Calculated properties

Crystal & Space group & System & measured & Method & Remark & Result \\
\hline
orthorhombic Al$_{3}$PSb$_{2}$ & Pmm2 & - & - & DFT (PBEsol) & - & formation enthalpy -0.2 eV atom⁻¹ \\
PdCdF6 & R-3 & - & - & GW (G0W0@r2SCAN) & - & calculated energy band gap 4.9 eV \\
monoclinic Hg$_{2}$Mg$_{4}$S$_{3}$Se$_{2}$Te & C2 & - & - & r2SCAN meta-GGA & - & lowest Γ-point phonon frequency excluding acoustic modes (imaginary reported as negative) 18.75 cm-1 \\
Ga2BiSbS4 & P2 & - & - & DFT-LDA & - & calculated energy band gap 0.0 eV \\
tetragonal Cu$_{4}$Sb & I4/m & - & - & HSE12 & - & compression modulus 103 GPa \\
monoclinic ordered AlP$_{0.5}$As$_{0.5}$ & P2$_{1}$/m & - & - & GAM & - & lowest Γ-point phonon frequency excluding acoustic modes (imaginary reported as negative) 75.13 cm-1 \\
NbRu5 & Cmmm & - & - & DFT (PBEsol) & - & cell volume per atom 14 Å³/atom \\
orthorhombic GeTiV & Ima2 & - & - & MACE-MPA-0 (machine-learned potential) & without LO-TO splitting & ω$_{max}$(Γ) 294 cm-1 \\
orthorhombic Ag$_{2}$In & Immm & - & - & r2SCAN meta-GGA & doubtful & Fermi-surface average of v$_{F}$ 12.42 10⁵ m/s \\
Al5As4Sb & I-4m2 & - & - & r2SCAN meta-GGA & - & lowest Γ-point phonon frequency excluding acoustic modes (imaginary reported as negative) 64.67 cm-1; lattice thermal conductivity at 300 K, averaged over x, y and z 47.78 W m-1 K-1; 300 K lattice thermal conductivity (LTC) transverse to the c axis 56.70 W m-1 K-1; average κ$_{L}$ at 300 K (isotopically pure) 48.31 W m-1 K-1 \\
monoclinic AgCoTe$_{4}$ & P2/m & - & - & r2SCAN meta-GGA & - & lowest Γ-point phonon frequency excluding acoustic modes (imaginary reported as negative) 58.63 cm-1 \\
tetragonal GaNi$_{2}$Pd & P4/mmm & under biaxial strain of -0.8% in the (110) plane & - & HSE06 hybrid DFT & doubtful: it relaxed to a cell whose proportions differ from the given one's by over 8% & density of states within about 0.2 eV of the Fermi energy 0.240 states/eV per atom; spin polarisation near the Fermi level 5.54 %; maximum spin magnetic moment on a single atom 0.780 Bohr magnetons; E$_{strained}$ − E$_{unstrained}$ 1.589 meV atom⁻¹; average in-plane normal stress (+ tensile, − compressive) -2.473 GPa \\
Sr4O2I3Br & Cm & - & - & r2SCAN meta-GGA & - & formation enthalpy -2.6 eV atom⁻¹ \\
rhombohedral CO$_{2}$ & R$\bar{3}$c & at a pressure of 2 GPa & - & HISS & - & calculated energy band gap 9.7 eV \\
cubic AgBiMgSr & F$\bar{4}$3m & - & - & r2SCAN meta-GGA & - & formation enthalpy -0.4 eV atom⁻¹ \\
monoclinic BIn$_{2}$NSb$_{2}$ & Cm & - & - & DFT-LDA & - & cell volume per atom 21 Å³/atom \\
B19 IrW & - & under biaxial strain of +1.6% in the (001) plane & unstrained IrW (Pmma): volume = 14.78 Å³/atom (diffraction) & DFT (PBEsol) & - & cell volume per atom 15 Å³/atom \\
orthorhombic ordered In$_{0.25}$Al$_{0.75}$N & Amm2 & -1.6% strain applied along the [100] axis & - & HSE06 hybrid DFT & - & calculated energy band gap 3.1 eV \\
D019 Fe$_{3}$Ga & - & +1.6% strain applied along the [0001] axis & - & HISS & - & calculated energy band gap 0.0 eV \\
rhombohedral AlPd & R$\bar{3}$m & - & - & r2SCAN meta-GGA & - & density of states within about 0.4 eV of the Fermi energy 0.303 states/eV per atom; frequency of the highest optical mode at Γ in the computed cell 277.8 cm-1 \\
TlZnRhI6 & P312 & - & - & PET-MAD-S 1.6 (machine-learned potential) & - & lowest Γ-point phonon frequency excluding acoustic modes (imaginary reported as negative) 22.05 cm-1 \\
chalcostibite CuS$_{2}$Sb & - & +0.5% strain applied along the [001] axis & - & r2SCAN+rVV10 & - & E$_{strained}$ − E$_{unstrained}$ 0.099 meV atom⁻¹; longitudinal stress in uniaxial tension (+) or compression (−) 0.306 GPa \\
orthorhombic InMg$_{2}$N$_{4}$P & Pmn2$_{1}$ & - & - & DFT (PBEsol) & - & conduction-band effective mass 0.28 m0 \\
hexagonal AuIrO$_{2}$ & P6$_{3}$/mmc & - & - & PBEsol on HSE06 bands + spin-orbit coupling & - & μ$_{n}$ (directional avg., T = 300 K) 130.6 cm2/V·s; in-plane (basal) electron mobility at 300 K 128.1 cm2/V·s; electron mobility (∥ c, 300 K) 135.6 cm2/V·s \\
monoclinic Ag$_{2}$C$_{4}$KN$_{4}$Na & P2/m & at a pressure of 8 GPa & - & r2SCAN meta-GGA & - & lowest Γ-point phonon frequency excluding acoustic modes (imaginary reported as negative) 15.94 cm-1 \\
tetrataenite (FeNi) & - & -3% strain applied along the [100] axis & unstrained FeNi (P4/mmm): volume = 11.49 Å³/atom (diffraction) & EAM (force field) & - & cell volume per atom 10 Å³/atom \\
tetragonal Cd$_{2}$GeTe$_{4}$ & I$\bar{4}$ & - & - & HSE06 hybrid DFT & - & lowest Γ-point phonon frequency excluding acoustic modes (imaginary reported as negative) 45.15 cm-1 \\
rhombohedral S$_{3}$Se$_{2}$Sn$_{3}$Te & R3 & - & - & rVV10 & without LO-TO splitting & ω$_{max}$(Γ) 274 cm-1 \\
orthorhombic ordered Ge$_{0.5}$Si$_{0.5}$O$_{2}$ & Cmmm & at a pressure of 6 GPa & - & HSE06+BSE & - & refractive index at λ = 589 nm from the Bethe–Salpeter equation 1.915 \\
triclinic F$_{3}$GaK & P$\bar{1}$ & - & - & vdW-DF2 & - & formation enthalpy -2.8 eV atom⁻¹ \\
orthorhombic Al$_{3}$Cu$_{2}$NiTiY$_{2}$ & Amm2 & - & - & r2SCAN meta-GGA & - & cell volume per atom 17 Å³/atom \\
monoclinic HgMgSe$_{3}$TeZn$_{2}$ & Cm & - & - & SevenNet-0 (machine-learned potential) & - & transverse acoustic velocity v$_{T}$ in polycrystalline form 1.689 km s⁻¹; elastic-constant Debye temperature T$_{D}$ 186.9 K \\